| Crystal | Space group | Case | Functional | Calculated minimum vertical band gap [eV] | lab value |
|---|---|---|---|---|---|
| delafossite CuRhO2 | - | - | AM05 | 0.989 | - |
| NaTlO2 | R-3m | - | DFT (LDA) | 0.691 | - |
| 3C-SiC | F-43m | -3% uniaxial deformation along [001], cell otherwise fixed | GW (G0W0@LDA) | 5.694 | unstrained SiC (cubic, F-43m): smallest direct gap = 6.0 eV (300 K) |
| zinc-blende BP | F-43m | +3.38% shear strain between [110] and [001] | GFN1-xTB (tight binding) | 2.703 | BP (F-43m): smallest direct gap = 4.25 eV (film, photo- and electroreflectance) |
| rock salt CaSe | Fm-3m | - | DFT (PBE) | 2.985 | smallest direct gap = 4.9 eV (NaCl type, single crystal, 2 K, direct gap at X point) |
| BaCu2S2 | I4/mmm | +3% biaxial strain parallel to (001), zero out-of-plane strain | HSEsol | 1.180 | unstrained BaCu2S2 (α, Pnma): band gap = 2.3 eV |
| ordered Sc0.5In0.5N | R3m | - | GW (G0W0@PBE) | 2.049 | - |
| Na2HgO2 | I4/mmm | - | PBE0@PBE | 3.965 | - |